Simulation summary

TiAlCu3 in R-3m, R-3m order with 37% unlike pairs / GGA-PBEsol / volume 13 Å³ per atom
face-centered cubic Rn / HSE06+BSE / binding energy of the lowest direct exciton 1.140 eV / energy of the lowest bright exciton 4.932 eV / refractive index at 589 nm with excitons 1.716
Ti7In4 in R-3m / EV93 / magnetic moment 0.2 μB per atom
TiTaSnS$_6$ in Cm, no. 8, constrained to the HfTaSnS$_6$ lattice / HSE / density of states within about 0.2 eV of the Fermi level 0.220 states/eV per atom
ZrTaTi6 in Amm2 / MACE-MPA-0 (machine-learned potential) / lowest optical phonon at the zone centre (negative if imaginary) 45.79 cm⁻¹
1T-Li$_2$NiO$_2$, ++− spin pattern / GGA-PBEsol / magnetic moment 0.1 μB per atom
RbLiCoSe$_2$ in I$\bar{4}$m2, no. 119 / SevenNet-0 (machine-learned potential) (remark: not the ground state) / formation energy -0.7 eV per atom
YFeIrSi2 in I-4m2, -1% biaxial strain in the (001) plane / HISS+SOC / density of states within about 0.2 eV of the Fermi level 0.263 states/eV per atom / energy relative to the unstrained cell 3.629 meV/atom / mean in-plane stress, positive in tension -3.825 GPa
B$_6$NP$_5$ in Pmm2, no. 25, -1.5% (001) biaxial strain / GGA-PBEsol / onset of strong absorption (10 per μm) 3.442 eV / reflectance at 589 nm 28.87 % / refractive index at 589 nm 3.321 / extinction coefficient at 589 nm 0.051 / refractive index at 193 nm 3.328 / extinction coefficient at 193 nm 3.499
HfTiMo2N2 in Pm / HSE / density of states within about 0.2 eV of the Fermi level 0.310 states/eV per atom
MgAl$_2$SnO$_6$ in P$\bar{3}$m1, no. 164, under 6 GPa pressure / PET-OMat-S+D3(BJ) (machine-learned potential) / volume 11 Å³ per atom
ZrTa$_3$Pt$_2$Ge$_4$ in Cm, no. 8, uniaxial strain ε = +1% along [001] / LDA / density of states within about 0.2 eV of the Fermi level 0.372 states/eV per atom
gamma-nitrogen (N), under 1 GPa pressure / HSE06+D3 / computed smallest direct gap 9.124 eV / hole mass (harmonic mean over directions) 4.309 m_e; vs experiment: N2 (Pa-3): optical gap = 8.5 eV (film, 6 K, VUV absorption)
Co2B in I4/mcm, at 5 GPa / GGA-PBEsol / volume 8 Å³ per atom; vs experiment: Co2B (I4/mcm) at ambient pressure: volume = 8.85 Å³/atom (diffraction)
Ba$_3$Sc$_2$HfO$_9$ in P$\bar{3}$m1, no. 164, +1% (0001) biaxial strain / GGA-PBEsol / computed band gap 0.0 eV
Li3VO4 in P2/c / r²SCAN / electron effective mass 3.38 electron masses
Sr$_2$ZrSnO$_6$ in P4/mmm, no. 123 / HSE / density 5.794 g/cm³ / mean distance to the nearest neighbour 2.205 Å / lattice constant a 4.111 Å / lattice constant c 8.160 Å / mean distance from the Sr site to its 12 nearest neighbours 2.900 Å
Al$_5$NAs$_2$Sb$_2$ in R3m, no. 160 / LDA / density of states within about 0.2 eV of the Fermi level 0.107 states/eV per atom
IrAgCs$_2$Cl$_6$ in Fm$\bar{3}$m / HSE / lattice constant a 10.30 Å / density 4.734 g/cm³ / mean distance to the nearest neighbour 2.668 Å
MoWSb$_3$ in Cm, no. 8, under 4 GPa pressure / r²SCAN / density of states within about 0.2 eV of the Fermi level 0.385 states/eV per atom
Kr in P63/mmc, at 2 GPa / r2SCAN+rVV10 / hole mass (harmonic mean over directions) 1.409 m_e
C$_6$HCl$_2$N$_3$O$_6$ in C2, no. 5, under 1.5 GPa pressure / rVV10 / volume 12 Å³ per atom
MnAlPb in P4/nmm, no. 129 / WC / magnetic moment 0.7 μB per atom
CrTiNbN$_3$ in P3m1, no. 156 / GGA-PBEsol / density of states within about 0.2 eV of the Fermi level 0.408 states/eV per atom / spin polarisation near the Fermi level -6.64 % / largest spin moment on one atom 1.952 μB
MgTaCo4Ga2 in P4/mmm, +2.25% uniaxial strain along [110] / optB88-vdW / magnetic moment 0.1 μB per atom
ordered Sr$_{0.5}$Ca$_{0.5}$Bi$_3$ in Cmmm, no. 65, P4/mmm configuration / GGA-PBEsol / density of states within about 0.4 eV of the Fermi level 0.501 states/eV per atom
CuNCO in Cm, no. 8, uniaxial strain ε = +1.2% along [010] / r2SCAN+rVV10 (remark: doubtful) / hole mass (harmonic mean over directions) 3.677 m_e
Ga$_2$Al$_3$BAs$_6$ in Cm, no. 8, +1.2% (010) biaxial strain / HSE / computed smallest direct gap 1.262 eV
Cd$_2$ZnWO$_6$ in P2$_1$/c, no. 14 / HSE / computed band gap 4.0 eV
K$_5$AgO$_2$Te in P4/mmm, no. 123 / r²SCAN / electron effective mass 1.13 electron masses
In$_2$Al$_3$As$_4$Sb in Imm2, no. 44 / GGA-PBEsol / shear modulus (Hill average) 31.09 GPa / Young's modulus (Hill average) 79.80 GPa / Poisson's ratio (Hill average) 0.283 / Vickers hardness (empirical estimate) 4.694 GPa / longitudinal speed of sound in a polycrystal 4.698 km/s
SrB$_2$S$_4$ in I4/m, no. 87 / PET-MAD-S 1.6 (machine-learned potential) / bulk modulus 34 GPa